crystal; space group; case; theory; volume [Å³ per atom]; measured
barium gold arsenide (Ba₂AuAs); No. 166; -; AM05; 36.9; -
Ti₃Pt intermetallic; No. 223; +2% biaxial strain in the (111) plane; r²SCAN; 16.1; unstrained Ti3Pt (Pm-3n): volume 15.91 Å³/atom (diffraction)
Hf3TiP4; P3m1; -; GGA-PBEsol; 16.9; -
K2NiF4-type Ba₂SnO₄; -; -; r²SCAN; 16.5; volume 16.17 Å³/atom (diffraction)
ordered ScSe₀.₅S₀.₅; No. 166; -; HISS; 18.7; -
silver copper silicide (AgCuSi); No. 216; -; LDA; 15.3; -
cesium hafnium fluoride (Cs₂HfF₆); No. 164; -; GGA-PBEsol; 19.3; volume 19.65 Å³/atom (diffraction)
α′-Ag3In; Pm-3m; -; HSE12; 18.6; volume 17.79 Å³/atom (diffraction)